GGA-PBE gives Co<sub>3</sub>Au [Pm-3m] a formation energy of 0.16 eV per atom.
GGA-PBEsol predicts that a neutral I vacancy in NaAg2Br2I [P3m1] (24-atom cell) (remark: doubtful: the moment doesn't fit the electron count, so bands are partly filled on this k-mesh) has a net spin moment of the cell of 0.554 μB and a largest spin moment on one atom of 0.049 μB.
TPSS predicts that a (101)-oriented slab of hafnium oxide (roughly 9 Å in thickness, outermost O sites occupied by Se) has a calculated band gap of 1.40 eV.
TPSS predicts that Zr2SnPbH6 [Amm2] (remark: doubtful: it includes the strain energy of another functional's geometry) has an energy of mixing from ZrSnH3 and ZrPbH3 in the Cmcm structure of 4.523 meV/atom.
EAM (force field) predicts that Ni<sub>3</sub>Cu<sub>2</sub> [I4/mmm] has a volume of 11.4 Å³ per atom.
MACE-MPA-0 (machine-learned potential) gives the PdNiSi<sub>2</sub>(100) surface [P2<sub>1</sub>] (9.0 Å thick film) a surface energy of 1.05 J/m².
MACE-MPA-0 (machine-learned potential) predicts that a neutral titanium-on-silicon antisite defect (TiSi) in Ti<sub>3</sub>Co<sub>3</sub>GeSi<sub>2</sub> [P31m] (27-atom simulation cell, with respect to the elemental phases) has a formation energy of 2.76 eV.
HSE06@PBE predicts that jadeite (NaAlSi<sub>2</sub>O<sub>6</sub>) has a calculated widest gap near the Fermi level of 7.088 eV and a calculated gap between filled and empty levels of 7.088 eV.
r²SCAN predicts that bcc Fe [Im-3m] (remark: doubtful) has a shear modulus (Hill average) of 64.78 GPa, a Young's modulus (Hill average) of 173.0 GPa, an elastic constant C11 of 223.1 GPa, an elastic constant C12 of 151.8 GPa, an elastic constant C44 of 96.51 GPa and a Poisson's ratio (Hill average) of 0.336. Measurements on it find a shear modulus of 81.6 GPa (bcc), a Young's modulus of 210 GPa (welded), a C11 of 234 GPa (bcc, single crystal, 298 K), a C12 of 134.7 GPa (bcc, single crystal, 298 K), a C44 of 116 GPa (bcc, 250 K) and a Poisson's ratio of 0.28 (α, bcc).
GGA-PBEsol gives the (11-20) surface of AlGaO3 [R3c] (4.9 Å film) a calculated smallest direct gap of 2.069 eV. When AlGaO3 (alloy, R-3c) is measured, the band gap is 6.45 eV (film, XPS energy-loss onset).
optB86b-vdW gives HfGeSi4N8 [Pm] (remark: doubtful: it includes the strain energy of another functional's geometry) a formation energy of -1.02 eV per atom.
PBE+D4 gives the 6H-zinc sulfide(10-10) surface (7.6 Å thick film) a calculated band gap of 1.00 eV. Measurements on bulk ZnS (6H, P63mc) find a band gap of 3.84 eV.